First-principles data

crystal  symmetry  system  functional  remark  volume [Å³ per atom]  experiment
tialite (Al2TiO5)  -  +1% strain applied along the [001] axis  rigid-ion Morse (force field)  doubtful: it relaxed to a cell whose proportions differ from the given one's by over 8%  10.3  -
Mg2SnHg2S5  R3m  -  GGA-PBEsol  -  19.9  -
monoclinic HfTaS2Se2  #12  biaxially strained by -0.75% in the (100) plane  r2SCAN+D3(BJ)  -  21.9  -
rhombohedral Na5InF8 (sodium indium fluoride)  #166  -  r²SCAN  -  14.6  -
tetragonal Ga4AlP5 (gallium aluminum phosphide)  #119  at p = 1.5 GPa  GFN1-xTB (tight binding)  -  21.8  -
tetragonal KCdCl2Br  #123  -  HSE  -  30.1  -
triclinic C6H6N4O2  #2  at p = 6 GPa  rVV10  doubtful: the cell isn't fully relaxed  7.7  C6H6N4O2 (P-1) at ambient pressure: volume = 9.31 Å³/atom (153 K, diffraction)
monoclinic Si  #12  -  HSE  -  20.9  Si (Fd-3m): volume = 20.02 Å³/atom (298 K, diffraction)
orthorhombic CuSiO3  #51  biaxially strained by -0.8% in the (001) plane  rev-vdW-DF2  not the ground state  11.5  unstrained CuSiO3 (R-3): volume = 15.50 Å³/atom (diffraction)
monoclinic Fe3Co2PtNi6 intermetallic  #6  -  GGA-PBEsol  -  11.0  -
SrZn5  F-43m  -  HSE  -  19.8  SrZn5 (Pnma): volume = 19.59 Å³/atom (diffraction)
orthorhombic Ga3Al2AsNP3  #20  -  GFN1-xTB (tight binding)  -  19.9  -